At the SevenNet-0 (machine-learned potential) level, SrPbZr2O6 (Pmm2) (2.5 GPa) shows a volume of 15 Å³/atom.

According to PET-OMat-S (machine-learned potential), fcc gold (+1.6% [001] uniaxial strain) has a volume of 18 Å³/atom. Experiment gives unstrained Au (Fm-3m) a volume of 16.88 Å³/atom (293 K, diffraction).

At the r2SCAN meta-GGA level, Ba3Pb2O7 (I4/mmm) shows a volume of 17 Å³/atom.

According to DFT-LDA, BiSbTe2 (P3m1) (-1.2% uniaxial strain along [1-100]) has a volume of 33 Å³/atom.

According to DFT (PBEsol), Li4InGe (P-6m2) has a volume of 17 Å³/atom.

According to MACE-MPA-0 (machine-learned potential), WTiO4 (Cmmm) (remark: doubtful: it relaxed to a cell whose proportions differ from the given one's by over 8%) has a volume of 12 Å³/atom.

At the r2SCAN meta-GGA level, HfGeO4 (Pmmm) (at 5 GPa) shows a volume of 11 Å³/atom. In experiments on HfGeO4 (I41/a) at ambient pressure, the volume is 10.34 Å³/atom (diffraction).

According to DFT (PBEsol), hafnium dioxide (Pca2_1) has a volume of 11 Å³/atom. Measurements on HfO2 (P21/c) find a volume of 11.53 Å³/atom (diffraction).

At the r2SCAN meta-GGA level, Ge2STe (Cm) (-2% (001) biaxial strain) shows a volume of 24 Å³/atom.

At the rigid-ion Morse (force field) level, Ni2SiO4 (Fd-3m) (+2.4% biaxial strain in the (111) plane) shows a volume of 10 Å³/atom. Experimentally, unstrained Ni2SiO4 (Fd-3m) has a volume of 9.30 Å³/atom (296 K, diffraction).

According to MS2, C54 titanium disilicide (Fddd) has a volume of 14 Å³/atom. Experiment gives it a volume of 14.14 Å³/atom (diffraction).

According to MACE-MPA-0 (machine-learned potential), YNbN2S (P-6m2) (-0.5% [0001] uniaxial strain) has a volume of 15 Å³/atom.

According to DFT (PBE), zinc-blende FeN (F-43m) (-1.6% uniaxial strain along [110]) has a volume of 9 Å³/atom. In the lab, unstrained FeN (F-43m) shows a volume of 9.99 Å³/atom (diffraction).

At the GFN1-xTB (tight binding) level, hcp palladium shows a volume of 16 Å³/atom. In experiments on Pd (Fm-3m), the volume is 14.71 Å³/atom (diffraction).

At the DFT (PBE) level, CaAl2HfO6 (P4/mmm) shows a volume of 10 Å³/atom.

At the r²SCAN+SOC level, CrSi2-type HfSn2 shows a volume of 22 Å³/atom.

According to GFN1-xTB (tight binding), lonsdaleite-type tin has a volume of 35 Å³/atom. Experiment gives Sn (I41/amd) a volume of 27.06 Å³/atom (298 K, diffraction).

At the DFT (PBEsol) level, PZT 50/50 (Fm-3m) shows a volume of 13 Å³/atom.

According to DFT (PBEsol), Hf4WC5 (R-3m) (-0.5% (0001) biaxial strain) has a volume of 12 Å³/atom.

According to MACE-MPA-0 (machine-learned potential), CdHgSe2 (P-4m2) has a volume of 31 Å³/atom.

At the DFT (PBEsol) level, CuAu-ordered Ga2PAs (+2% (100) biaxial strain) shows a volume of 22 Å³/atom.

At the PET-OMat-S (machine-learned potential) level, GaAlP2 (P3m1) shows a volume of 21 Å³/atom.

At the PET-MAD-S 1.6 (machine-learned potential) level, PbSiCSn (Cm) (1 GPa) shows a volume of 21 Å³/atom.

According to DFT (PBEsol), Al3In2N5 (R-3m) has a volume of 10 Å³/atom.

At the LAK level, Cd3Zn (Pm-3m) shows a volume of 22 Å³/atom.

At the MACE-MPA-0 (machine-learned potential) level, ZnPt (Pm-3m) shows a volume of 15 Å³/atom. In the lab, ZnPt (P4/mmm) shows a volume of 14.40 Å³/atom (diffraction).

At the CHGNet 0.3.0 (machine-learned potential) level, zirconium disilicide (Fddd) shows a volume of 17 Å³/atom. As measured, ZrSi2 (Cmcm) has a volume of 16.71 Å³/atom (diffraction).

According to DFT (PBEsol), Li4CoZnIn2 (R3m) (+0.8% biaxial strain in the (10-10) plane) has a volume of 15 Å³/atom.

According to SevenNet-l3i5+D3(BJ) (machine-learned potential), In4Ga3As7 (R3m) has a volume of 26 Å³/atom.

At the DFT (PBEsol) level, SrPbZrTiO6 (P4mm) (+3% [001] uniaxial strain) shows a volume of 13 Å³/atom.

According to PET-OMat-S (machine-learned potential), ZrTi3O8 (C222) (-1.6% [001] uniaxial strain) has a volume of 12 Å³/atom.

At the MACE-MPA-0 (machine-learned potential) level, FeZnTe2 (P-4m2) shows a volume of 29 Å³/atom.